First-principles data

compound; symmetry; case; functional; remark; result; observed
trigonal LuYO3 (lutetium yttrium oxide); P3m1; -; SevenNet-0 (machine-learned potential); -; frequency of the lowest Γ-point optical mode (negative values denote imaginary frequencies) 110.4 cm⁻¹; -
monoclinic Co3Pd4Ni3 intermetallic; Cm; -1.6% uniaxial strain along [100]; DFT-PBEsol; -; magnetization M 0.9 μB per atom; -
aluminum antimonide (AlSb); -; -; DFT (r2SCAN); -; "modulus of rigidity (Hill average) 32.34 GPa; E_VRH 81.34 GPa; C11 86.12 GPa; C12 40.80 GPa; C44 41.05 GPa"; shear modulus 31.1 GPa (zincblende, isotropic polycrystal average), Young's modulus 83 GPa (polycrystal, 298 K), C11 87.7 GPa (cubic), C12 43 GPa, C44 41.5 GPa (300 K)
sinoite (disilicon dinitride oxide); -; -; DFT-PBEsol; -; V/N 12 Å³/atom; volume 11.81 Å³/atom (diffraction)
monoclinic NiIrGeSi; Pm; -2.25% biaxial strain in the (001) plane; DFT-PBE; -; V/N 14 Å³/atom; -
MoSeTe; -; two-dimensional structure, +1.5% uniaxial strain in its plane, at right angles to a shortest lattice vector; revPBE; doubtful; electron affinity 4.3 eV; -
rhombohedral ordered Mg0.5Hg0.5Se; R3m; -; DFT (LDA); without LO-TO splitting; highest phonon wavenumber at q = 0 (without LO–TO splitting) 290 cm⁻¹; -
tetragonal TaNi2 intermetallic; I4/mmm; at 15 GPa; PET-MAD-S 1.6 (machine-learned potential); without LO-TO splitting; highest phonon wavenumber at q = 0 (without LO–TO splitting) 292 cm⁻¹; -
rhombohedral ordered Mg0.5Cd0.25Zn0.25S; R-3m; -; mBJ; doubtful; harmonic average of the effective mass of holes over crystal directions 1.320 m₀; -
rhombohedral RuAl5 intermetallic; R-3c; -; DFT (LDA); -; computed energy gap 0.0 eV; -
H2PbFe2As2O10; C2/m; spins alternating (110) planes; DFT (r2SCAN); doubtful: it includes the strain energy of another functional's geometry; energy difference E − E(FM start) -60.22 meV per Fe atom; -
tetragonal MgPb3O4 (magnesium lead oxide); I4mm; +2.25% biaxial strain in the (001) plane; HSEsol; -; computed direct gap Eg,dir 2.969 eV; -
cubic perovskite cesium cadmium fluoride; -; +3.6% shear strain between [001] and [110]; DFT-PBEsol; -; "average ε∞ 2.644; n_avg (long-wavelength limit, mean over directions) 1.626"; -
trigonal TiTa5C6 (titanium tantalum carbide); P-3m1; -; DFT-PBEsol; -; formation energy per atom -0.7 eV atom⁻¹; -
trigonal ordered ZnS0.5Se0.5; P3m1; -; DFT (LDA); doubtful: it includes the strain energy of another functional's geometry; formation energy per atom -0.8 eV atom⁻¹; -
CdZnS2; Pmn21; -; PET-OMAD-S (machine-learned potential); -; V/N 22 Å³/atom; -
orthorhombic ordered In0.8Al0.2P0.4Sb0.6; Imm2; -1% biaxial strain in the (001) plane; MACE-MPA-0 (machine-learned potential); -; V/N 30 Å³/atom; -
In2AlSbAs2; I-4m2; -; DFT-PBE; without LO-TO splitting; highest phonon wavenumber at q = 0 (without LO–TO splitting) 315 cm⁻¹; -
rhombohedral GeBiSbS4; R3m; on the lattice of GeBiSbSe4; rev-vdW-DF2; doubtful; DOS near EF (about ±0.2 eV) 0.107 states/eV per atom; -
trigonal Nb2HfCN2; P3m1; +3% biaxial strain in the (0001) plane; DFT (LDA); -; "DOS near EF (about ±0.2 eV) 0.387 states/eV per atom; energy difference ΔE with respect to the unstrained lattice 29.82 meV atom⁻¹; avg. in-plane stress (+ = tension) 14.30 GPa"; -
rhombohedral ordered In0.5Al0.5P0.5As0.5; R3m; -; DFT-PBEsol; -; V/N 24 Å³/atom; -
rhombohedral SrSbSe3; R-3; -; PBE+D3(BJ); -; "volumetric mass density 4.696 g/cm³; mean NN distance 2.637 Å; unit cell dimension a 7.185 Å; cell parameter along the c axis 21.18 Å; average distance from the Sr site to its 6 nearest neighbors 3.155 Å"; -
tetragonal Al2GaAs3 (aluminum gallium arsenide); I-4m2; +3% biaxial strain in the (110) plane; SevenNet-l3i5 (machine-learned potential); -; V/N 24 Å³/atom; -
monoclinic SnGe6Pb; Pm; +2% biaxial strain in the (100) plane; DFT-PBE; -; "DOS near EF (about ±0.2 eV) 0.123 states/eV per atom; energy difference ΔE with respect to the unstrained lattice 6.752 meV atom⁻¹; avg. in-plane stress (+ = tension) 1.988 GPa"; -